Task: estimate the PBE result for a slab model of the (100) surface of ordered Zr₀.₅Ti₀.₅Si (slab thickness of about 7 Å, surface indexed in the ordered cell).
Answer: workfunction 3.7 eV

Q: What does PBE give for a freestanding sheet of WMoS₂Se₂ (Cm, No. 8) (2L) (remark: doubtful)?
A: The ionization energy is 5.2 eV.

Task: estimate the PBEsol result for BaSi (Cmcm).
Answer: formation energy per atom -0.5 eV atom⁻¹
Experimentally, BaSi (Cmcm) has a formation enthalpy of -100 kJ/mol (give or take 0.03, by Knudsen effusion).

Q: What does optB86b-vdW give for Sn₂PbS₃ (P3̄m1, No. 164) (remark: doubtful: it includes the strain energy of another functional's geometry)?
A: The formation energy per atom is -0.6 eV atom⁻¹.

Task: estimate the PBEsol result for a (101̄0) slab of ordered Sc₀.₅In₀.₅N (R3̄m, No. 166) (3.8 Å thick film).
Answer: ionization energy 4.4 eV

Q: What does r2SCAN give for a (1 0 0) slab of RbHg₂ (Imma, No. 74) (8.0 Å thick film)?
A: The calculated bandgap energy is 0.0 eV.

Q: What does rSCAN give for Al4N3P (P3m1)?
A: The DOS near EF (about ±0.4 eV) is 0.049 states/eV per atom.

Task: estimate the PBEsol result for Ti₂NbCN₂ (Immm, No. 71).
Answer: DOS near EF (about ±0.4 eV) 0.365 states/eV per atom

Task: estimate the PBEsol result for Zr₂TiN₃ (P3̄m1, No. 164).
Answer: DOS near EF (about ±0.2 eV) 0.337 states/eV per atom

Q: What does r2SCAN give for a (0001) slab of hcp Cd (7.9 Å thick film)?
A: The calculated bandgap energy is 0.0 eV.
Experiment gives bulk Cd (P63/mmc) a band gap of 0 eV (a metal, no gap).

Task: estimate the rev-vdW-DF2 result for Mo₃VS₂Te₆ (Pmm2, No. 25) (remark: doubtful: the average over energy may be far from the value at the Fermi level itself, and can even change the other way).
Answer: DOS near EF (about ±0.4 eV) 0.337 states/eV per atom

Q: What does LDA give for the (101) surface of Y2BiO2 (I4/mmm) (11.1 Å film)?
A: The workfunction is 2.6 eV.

Task: estimate the PET-OMAD-S+D3(BJ) (machine-learned potential) result for InGaPSb (Cm).
Answer: formation energy per atom -0.1 eV atom⁻¹

Q: What does PBEsol give for a (1 1 0) slab of HfTi₂N₃ (I4/mmm, No. 139) (8.7 Å thick film)?
A: The surface formation energy is 1.6 J/m².

Task: estimate the PBE result for ZrSiO₄ (F4̄3m, No. 216).
Answer: formation energy per atom -3.0 eV atom⁻¹
In the lab, ZrSiO4 (phase not stated) shows a formation enthalpy of -2034.7 kJ/mol (298 K).

Task: estimate the r2SCAN result for the (101) surface of LaCuSbO (P4/nmm) (7.6 Å film).
Answer: DOS near EF (about ±0.2 eV) 0.326 states/eV per atom